Computed values

* Fr2SeS2 (Cmc21): r2SCAN+D3(BJ)-ATM+SOC formation enthalpy -1.00 eV/atom
* L21 YAu2In: HSE06 hybrid DFT average DOS within approximately ±0.2 eV of the Fermi level 0.350 states/eV per atom
* intermetallic WAu5 (R32): SevenNet-0 (machine-learned potential) formation enthalpy 0.32 eV/atom
* SrZnC2O6 (R-3): BEEF-vdW minimum optical phonon frequency ω_min at the Γ point (imaginary modes negative) 82.14 cm^-1
* As3PTe6 (Pm): r2SCAN+D3(BJ) (remark: doubtful: the cell and its end members may not have kept one structure) E_mix (ref. As2Te3 and P2Te3, both R-3m) -0.990 meV per atom
* GeSn2C3 (P3m1): GGA-PBEsol minimum optical phonon frequency ω_min at the Γ point (imaginary modes negative) 60.15 cm^-1
* intermetallic Ti6MoWCo4 (I4/mmm): optB88-vdW average DOS within approximately ±0.4 eV of the Fermi level 0.978 states/eV per atom, E_mix (ref. Ti3WCo2 and Ti3MoCo2, both P4/mmm) 1.486 meV per atom
* LuTaO4 (lutetium tantalum oxide) (Cmc21), fixed LaTaO4 cell: r2SCAN meta-GGA minimum optical phonon frequency ω_min at the Γ point (imaginary modes negative) 23.82 cm^-1, average high-frequency dielectric constant 4.370, long-wavelength index of refraction (isotropic average) 2.090; vs experiment: unstrained LuTaO4 (M'-type fergusonite, P2/a, P2/c): electronic permittivity = 4.18 (ceramic, 300 K, infrared reflectivity fit)